DFT (PBEsol) predicts that the (110) face of orthorhombic HfGeTe4 (Cmc2_1) (thickness t = 11.5 Å) has a mean distance to the nearest neighbour of 2.719 Å, a distance between the film's outermost nuclei of 11.37 Å and a shortest distance between two atoms of 2.571 Å.

In experiments on SnS (Pnma), the shear modulus is 14.5 GPa (ultrasonic pulse echo), the Young's modulus is 39.6 GPa (ultrasonic pulse echo) and the Poisson's ratio is 0.251 (polycrystal, 97% dense, ultrasonic longitudinal and transverse speeds). DFT (r2SCAN) gives rocksalt tin(II) sulfide (Fm-3m) a shear modulus (Hill average) of 32.44 GPa, a Young's modulus (Hill average) of 82.45 GPa, an elastic constant C11 of 143.5 GPa, an elastic constant C12 of 18.11 GPa, an elastic constant C44 of 20.18 GPa and a Poisson's ratio (Hill average) of 0.271.

PBE+D3(BJ) gives PbCdI4 (R-3m) a lattice constant a of 4.367 Å and a lattice constant c of 41.89 Å.

PBEsol+D3(BJ) predicts that a neutral silver-site vacancy (VAg) in tetragonal Ag2CdO4 (I4_1/amd) (supercell size: 28 atoms, reference: pure elements) (remark: doubtful: it includes the strain energy of another functional's geometry) has a defect formation energy of 4.20 eV.

DFT (LDA) predicts that a 2D form of Sn8Te3SSe4 has an ionization potential of 4.15 eV.

PBE+D3(BJ) predicts that the (100) face of tetragonal Si2CGe (P-4m2) (thickness t = 5.2 Å) (remark: doubtful: it includes the strain energy of another functional's geometry) has a surface energy of 1.38 J/m².

DFT (PBEsol) gives Zn3Al2N4 (C2/c) a volume of 13.9 Å³ per atom.

revPBE predicts that tetragonal Ba4Zr2SnPbO12 (I4/mmm) has a volume of 15.5 Å³ per atom.